DFT results

When delta-TiH2 in No. 225 (P = 1.5 GPa) is calculated with PBE, the lattice constant a is 4.407 Å, the density is 3.871 g/cm³, the mean distance to the nearest neighbour is 1.908 Å, the shortest distance from Ti to its first shell of neighbours is 1.908 Å, the longest distance from Ti to its first shell of neighbours is 1.908 Å and the change in volume is -1.041 %. In experiments on TiH2 (Fm-3m) at ambient pressure, a = 4.454 Å (high-temperature form, above 37 C). In experiments on TiH2 (fcc, Fm-3m) at ambient pressure, the density is 3.75 g/cm³.
We ran PBE on alpha-quartz SiO2 in P3121 (-1% biaxial strain in the (0001) plane) (remark: doubtful) and found that its hole mass (harmonic mean over directions) is 3.427 m_e.
When LiMg6GaO8 in No. 123 ([110] axis strained uniaxially by -1%) is calculated with PBE (remark: without LO-TO splitting), the highest zone-center phonon frequency is 637 cm-1.
When PdCoNi6 in R-3m is calculated with PBEsol, the net magnetic moment is 0.70 μB/atom.
We ran PBE+D3(BJ) on WSSe in No. 187 and found that its volume is 18.6 Å³/atom.
When ordered SnS1.75Se0.25 in No. 6 ([100] axis strained uniaxially by -1.5%) is calculated with PBE+D3(BJ), the energy relative to the unstrained cell is 1.867 meV/atom and the uniaxial stress, positive in tension is -1.710 GPa.
When LaYTi2O6 in No. 6 is calculated with SCAN, the density of states within about 0.2 eV of the Fermi level is 0.172 states/eV per atom, the spin polarisation near the Fermi level is 99.99 % and the largest spin moment on one atom is 0.810 μB.
When Ga5AlPAs5 in P3m1 is calculated with SevenNet-0 (machine-learned potential), the formation energy is -0.38 eV/atom.
When TaW2N3 in No. 190 is calculated with PBEsol, the density of states within about 0.4 eV of the Fermi level is 0.435 states/eV per atom.
When Ag4AsI in I4/mmm is calculated with PET-OMAD-S (machine-learned potential), the bulk modulus is 62 GPa.
When LaCuS2 in P21/c (+2% uniaxial strain along [010]) is calculated with PBEsol, the volume is 20.0 Å³/atom. As measured, unstrained LaCuS2 (P21/c) has a volume of 20.86 Å³/atom (diffraction).
We ran PBE on Sr2ZrTiO6 in No. 123 and found that its formation energy is -3.20 eV/atom.
When alpha-Co2Si (spin-unpolarized) is calculated with PBE, the density of states within about 0.4 eV of the Fermi level is 1.039 states/eV per atom and the energy relative to the ferromagnetic start is 5.01 meV per Co atom.
We ran GFN1-xTB (tight binding) on Si2GeSn in R3m (-1% uniaxial strain along [11-20]) and found that its energy relative to the unstrained cell is 0.739 meV/atom and its uniaxial stress, positive in tension is -0.905 GPa.
We ran r2SCAN on ordered Sn0.5Ge0.5 in No. 119 and found that its formation energy is 0.28 eV/atom.
When Cu2CdSiSe4 in No. 82 is calculated with PET-OMAD-S (machine-learned potential), the formation energy is -0.35 eV/atom.
When HfZr3Ti2N6 in No. 38 (+1.5% equibiaxial strain in (001)) is calculated with r2SCAN, the density of states within about 0.4 eV of the Fermi level is 0.370 states/eV per atom, the energy relative to the unstrained cell is 8.893 meV/atom and the mean in-plane stress, positive in tension is 8.661 GPa.
We ran PET-OMAD-S+D3(BJ) (machine-learned potential) on ZnWO4 in P2/c (+4.5% shear strain between [100] and [010]) and found that its energy relative to the unstrained cell is 2.366 meV/atom and its shear stress is 1.638 GPa.
When PbHgSeTe in No. 160 is calculated with PBE, the volume is 39.3 Å³/atom.
We ran PBE on LaAuCdCu in No. 216 (P = 6 GPa) and found that its density of states within about 0.2 eV of the Fermi level is 0.846 states/eV per atom and its mean Fermi velocity is 4.653 10⁵ m/s.
We ran PET-MAD-S 1.6 (machine-learned potential) on 8H-ZnS in No. 186 (-1% equibiaxial strain in (10-10)) and found that its volume is 19.4 Å³/atom. Experimentally, unstrained ZnS (8-layer polytype, P63mc) has a volume of 19.71 Å³/atom (diffraction).
When Cd3TeO6 in P21/c (+3% biaxial strain in the (010) plane) is calculated with PBEsol, the mean electron effective mass is 0.16 m_e.
We ran r2SCAN on BaC8 in No. 70 and found that its theoretical band gap is 0.00 eV.
When Mn2Sb2Sn4O13 in No. 44 is calculated with r2SCAN, the net magnetic moment is 0.29 μB/atom.